[PBEsol] Li3NbS4 (P-43m, #215): density = 1.847 g/cm³, mean distance to the nearest neighbour = 2.358 Å, lattice constant a = 6.014 Å, mean distance from the Li site to its 4 nearest neighbours = 2.512 Å [experimental value: Li3NbS4 (rock salt): density = 2.92 g/cm³ (powder, mechanochemically prepared, may contain amorphous phase, gas pycnometry)]
[HSE06@PBE] tungsten disulfide (WS2), 2D sheet: calculated band gap = 2.34 eV
[PET-OMAD-S (machine-learned potential)] SrAlSiH (P3m1, #156), with the lattice vectors of SrAlGeH: bulk modulus = 48 GPa
[HSE06@PBE] MoSeTe (Pm, #6), +1.5% axial strain along [001] at fixed cross-section: calculated band gap = 1.22 eV
[rev-vdW-DF2] CdGeS3 (R3m) (remark: doubtful: it relaxed to a cell whose proportions differ from the given one's by over 8%): calculated band gap = 0.00 eV
[HSE06@PBE] ZnSnO2 (P4mm, #99): calculated band gap = 2.23 eV
[r2SCAN] antifluorite magnesium silicide: Poisson's ratio (Hill average) = 0.161, longitudinal speed of sound in a polycrystal = 7.961 km/s, transverse speed of sound in a polycrystal = 5.060 km/s, elastic Debye temperature = 598.4 K [experimental value: Poisson's ratio = 0.18, Debye temperature = 578 K (from elastic constants, from measured elastic constants)]
[r2SCAN] Au2In2SeS3 (C2, #5): bulk modulus = 23 GPa
[PBEsol] Ga3PAs2 (Imm2): bulk modulus = 74 GPa
[PBEsol] PbCdTe2 (R-3m, #166), uniaxial [0001] strain of +1.2%: density of states within about 0.2 eV of the Fermi level = 0.116 states/eV per atom
[PBE+D3(BJ)] SnGeSb4Te8 (Cm), -0.5% biaxial strain in the (100) plane: volume = 30.9 Å³ per atom
[PET-OMAD-S (machine-learned potential)] Cd2MgS2Se (P3m1, #156): volume = 25.1 Å³ per atom
[AM05] As2Sb2S3Te2Se, 2D sheet: hole mass (harmonic mean over directions) = 0.266 m_e
[WC] fcc cobalt: density of states within about 0.2 eV of the Fermi level = 1.121 states/eV per atom, mean Fermi velocity = 3.881 10⁵ m/s, spin polarisation near the Fermi level = -73.27 %, largest spin moment on one atom = 1.731 μB [experimental value: Co (cubic close-packed (fcc), nanocrystalline, Fm-3m): ordered moment = 1.8 μB (film, 21.6 nm, for Co, 300 K, SQUID magnetometry)]
[PBEsol] breithauptite (nickel antimonide) (P63/mmc, #194), biaxially strained by +2% in the (0001) plane: density of states within about 0.2 eV of the Fermi level = 0.568 states/eV per atom, mean Fermi velocity = 5.675 10⁵ m/s, energy relative to the unstrained cell = 8.278 meV/atom, mean in-plane stress, positive in tension = 3.893 GPa
[PBE] tantalum disulfide (TaS2), 2D sheet, +0.8% in-plane biaxial strain (remark: without LO-TO splitting): highest zone-center phonon frequency = 383 cm⁻¹
[PBE] AlIn4GaTe3Se3, sheet, -0.75% biaxial strain in its plane (remark: doubtful): ionization potential = 5.48 eV
[PBE] Co3Pd5Ni2 (P3m1), +3% uniaxial strain along [11-20]: net magnetic moment = 0.84 μB per atom
[PBE] CsRbGe2Br6 (P4/mmm, #123), with the lattice vectors of CsRbSn2Br6: mean distance to the nearest neighbour = 3.074 Å, mean distance from the Ge site to its 6 nearest neighbours = 2.946 Å
[LDA] Pb4SeTe3 (R-3m), +2.4% biaxial strain in the (0001) plane: strain normal to the (0001) plane = -2.689 %
[LDA] EuPbTi2O6 (I-42m, #121): largest spin moment on one atom = 6.451 μB
[rev-vdW-DF2] Pt4S3Se4Te (Pm, #6): lattice constant a = 7.341 Å, lattice constant b = 3.681 Å, lattice constant c = 9.555 Å, density = 8.493 g/cm³, mean distance to the nearest neighbour = 2.388 Å, β of the conventional cell = 91.50 °
[PBEsol] Ca2Y2CAs2 (P-6m2, #187), under +1.5% shear between [0001] and [1-100]: calculated band gap = 0.00 eV
[vdW-DF] FeCoSi4 (R-3m), -1.2% uniaxial strain along [1-100]: density of states within about 0.2 eV of the Fermi level = 0.645 states/eV per atom, energy relative to the unstrained cell = 0.587 meV/atom, uniaxial stress, positive in tension = -1.200 GPa
[PBE] HfNbSi2O8 (I-4m2, #119): formation energy = -2.85 eV per atom
[LDA] Cs2TlFeF6 (Fm-3m, #225), under +2.25% shear between [110] and [001]: net magnetic moment = 0.50 μB per atom
[PBEsol] ScCu2PS2 (I4/mmm), -1% uniaxial strain along [100]: calculated band gap = 0.00 eV
[MACE-MPA-0 (machine-learned potential)] simple cubic tin: bulk modulus = 45 GPa [experimental value: Sn (β, I41/amd): bulk modulus = 58 GPa]
[LDA] BiScTe3, 2D sheet (remark: doubtful): ionization potential = 4.83 eV
[LAK] SrBi2TiO6 (R32, #155): volume = 16.9 Å³ per atom
[PBEsol] tantalum nitride (TaN) (P63/mmc, #194) (remark: doubtful: it includes the strain energy of another functional's geometry): formation energy = -1.15 eV per atom [experimental value: TaN (phase not stated): formation enthalpy = -58.2 kcal/mol (298 K)]
[TPSS] Li2TaNbO6 (R3) (remark: doubtful: it includes the strain energy of another functional's geometry): formation energy = -2.66 eV per atom